Calculated properties

- GeYSb3Te7 (P3m1, no. 156): TPSS (remark: doubtful: it includes the strain energy of another functional's geometry) ΔEf -0.40 eV atom⁻¹
- Sr2TiGeO6 (Fm-3m, no. 225): LDA (remark: doubtful: it includes the strain energy of another functional's geometry) ΔEf -3.20 eV atom⁻¹
- TiWRu3Ni3 (Pmm2, no. 25): LDA (remark: doubtful: it includes the strain energy of another functional's geometry) ΔEf -0.18 eV atom⁻¹
- Nb4SSe7 (P3m1, no. 156): PBE+D3(BJ) ΔEf -0.88 eV atom⁻¹
- HgSnSeTe (P4/mmm, no. 123): LDA ΔEf -0.22 eV atom⁻¹
- PbGeCl4 (R-3m): PBE ΔEf -0.92 eV atom⁻¹
- TaNb6P7 (P-6m2, no. 187): PBE ΔEf -1.01 eV atom⁻¹
- Cr2TlB2 (Pnnm, no. 58): PBE ΔEf 0.32 eV atom⁻¹
- KBe2BO3Cl2 (R32, no. 155): PBE ΔEf -2.36 eV atom⁻¹
- indium monosulfide (Fm-3m, no. 225): PBE ΔEf -0.40 eV atom⁻¹; vs lab value: InS (Pnnm): formation enthalpy -140 kJ/mol, or -0.7 eV/atom (298 K, thermochemical tables)
- SiSn (P6_3mc, no. 186): PBEsol (remark: doubtful: it includes the strain energy of another functional's geometry) ΔEf 0.16 eV atom⁻¹
- YSc2P3 (P4/mmm, no. 123): LDA ΔEf -1.59 eV atom⁻¹
- PtCo2NiSi4 (Pm): r2SCAN ΔEf -0.52 eV atom⁻¹
- InGaAl2P4 (Cm, no. 8): r2SCAN (remark: doubtful: it includes the strain energy of another functional's geometry) ΔEf -0.58 eV atom⁻¹
- TiNbN2 (Imma, no. 74): MACE-MPA-0 (machine-learned potential) ΔEf -1.37 eV atom⁻¹
- CoAuAg2 (Pmm2), spins ferromagnetic: PBE (remark: doubtful: it includes the strain energy of another functional's geometry) ΔEf 0.27 eV atom⁻¹
- HoCo4Pb6 (I-42m, no. 121): PBE ΔEf 0.14 eV atom⁻¹
- HgTe (P63/mmc): PET-OMat-S (machine-learned potential) ΔEf -0.02 eV atom⁻¹; vs lab value: HgTe (F-43m): formation enthalpy -33.9 kJ/mol (298 K)
- Ca3CTe (Pm-3m): PBEsol ΔEf -0.57 eV atom⁻¹
- PbBeS2 (R3m, no. 160): PBE (remark: doubtful: it includes the strain energy of another functional's geometry) ΔEf -0.47 eV atom⁻¹
- Ti8Si7Ge (Fmmm): PW91 (remark: doubtful: it includes the strain energy of another functional's geometry) ΔEf -0.49 eV atom⁻¹
- La2TiMnS6 (Fm-3m, no. 225): PBEsol ΔEf -1.46 eV atom⁻¹
- Mn2Ag4GaPb (R-3m, no. 166): PET-OMat-S (machine-learned potential) ΔEf 0.19 eV atom⁻¹
- Ge3Hf3N8 (R3): PET-OMAD-S (machine-learned potential) ΔEf -0.78 eV atom⁻¹
- Ba2InVO6 (P4/mmm, no. 123): WC (remark: doubtful: it includes the strain energy of another functional's geometry) ΔEf -2.52 eV atom⁻¹
- Hf2ZrTiO8 (I-42m, no. 121): MACE-MPA-0+D3(BJ) (machine-learned potential) ΔEf -3.58 eV atom⁻¹
- InAlB2N4 (P-6m2, no. 187): LDA (remark: doubtful: it includes the strain energy of another functional's geometry) ΔEf 0.32 eV atom⁻¹
- BaSrZrTiO6 (F-43m, no. 216): r2SCAN (remark: doubtful: it includes the strain energy of another functional's geometry) ΔEf -3.48 eV atom⁻¹
- Pd2InGe (Pmn21): PET-OMAD-S (machine-learned potential) ΔEf -0.51 eV atom⁻¹
- RuCuAl2 (Amm2, no. 38): PET-OMat-S (machine-learned potential) ΔEf -0.50 eV atom⁻¹
- Y2InGaN4 (R3m): revTPSS (remark: doubtful: it includes the strain energy of another functional's geometry) ΔEf -0.82 eV atom⁻¹
- Mg14ZnSb (P-6m2, no. 187): PBEsol ΔEf -0.03 eV atom⁻¹